When Zn$_{3}$AgKO$_{4}$ (Cm) is calculated with SevenNet-0 (machine-learned potential), the volume is 14.2 Å3/atom.
We ran mBEEF on ScPd5As (P4/mmm) and found that its volume is 15.8 Å3/atom.
When CSi$_{3}$ (Pmmn) is calculated with MS-B86bl, the volume is 15.0 Å3/atom.
We ran HSE on Al$_{7}$Zr (Fm$\bar{3}$m) and found that its volume is 17.0 Å3/atom.
When Ir$_{7}$Fe (Fm$\bar{3}$m) (under 10 GPa) is calculated with HSE (remark: not the ground state), the volume is 13.6 Å3/atom.
We ran vdW-DF3-opt1 on BiInNb$_{6}$ (Pm$\bar{3}$) and found that its volume is 18.6 Å3/atom.
We ran HSE on GaInY$_{2}$Se (Cm) and found that its volume is 24.1 Å3/atom.
We ran PET-OMat-S+D3(BJ) (machine-learned potential) on ZnSr$_{2}$BaSi$_{2}$O$_{8}$ (P$\bar{3}$m1) (-0.75% biaxial strain parallel to (11$\bar{2}$0)) and found that its volume is 13.2 Å3/atom.
We ran SevenNet-l3i5+D3(BJ) (machine-learned potential) on TiSb$_{2}$O$_{6}$F$_{2}$ (P$\bar{3}$) and found that its volume is 15.5 Å3/atom.
We ran r²SCAN on Ag$_{2}$BaSiS$_{2}$Te$_{2}$ (C2) and found that its volume is 27.7 Å3/atom.
We ran GGA-PBEsol on La$_{3}$Te$_{2}$O (C2/m) and found that its volume is 26.3 Å3/atom.
When SnGeO$_{2}$ (P4mm) (-3% biaxial strain parallel to (001)) is calculated with DFT-LDA, the volume is 14.1 Å3/atom.
When anti-CdI2-type dititanium oxide is calculated with PET-OMAD-S (machine-learned potential), the volume is 11.9 Å3/atom.
When Ru$_{3}$Ni$_{2}$ (R$\bar{3}$m) is calculated with MACE-MPA-0 (machine-learned potential), the volume is 12.9 Å3/atom.
When Ba2Ir (P63mc) is calculated with r2SCAN+SOC, the volume is 43.7 Å3/atom.
When YLaK$_{2}$O$_{4}$ (P2/m) is calculated with GGA-PBEsol, the volume is 17.0 Å3/atom.
When GaZn$_{2}$Sc (P4/mmm) is calculated with r²SCAN, the volume is 16.4 Å3/atom.
When Ga$_{2}$MgTe$_{2}$Se$_{2}$ (C2) is calculated with GGA-PBEsol, the volume is 28.2 Å3/atom.
Measurements on PbHfO3 (Pbam) find a volume of 14.10 Å³/atom (100 K, diffraction). When PbHfO$_{3}$ (lead hafnate) (R3m) is calculated with GGA-PBEsol, the volume is 14.2 Å3/atom.
When V$_{2}$Ag$_{2}$MgBaO$_{8}$ (P$\bar{3}$) is calculated with PBEsol+U, the volume is 13.5 Å3/atom.
We ran GGA-PBEsol on NiLaSc$_{2}$ (P4mm) and found that its volume is 22.3 Å3/atom.
We ran GFN1-xTB (tight binding) on SnSi$_{2}$ (I4$_{1}$/amd) (-1.5% biaxial strain parallel to (001)) and found that its volume is 24.7 Å3/atom.
When ZrNb$_{2}$Mg$_{2}$ (I4/mmm) is calculated with HSE, the volume is 20.2 Å3/atom.
When MgCN$_{2}$ (magnesium cyanamide) (I$\bar{4}$m2) is calculated with GGA-PBEsol, the volume is 14.0 Å3/atom.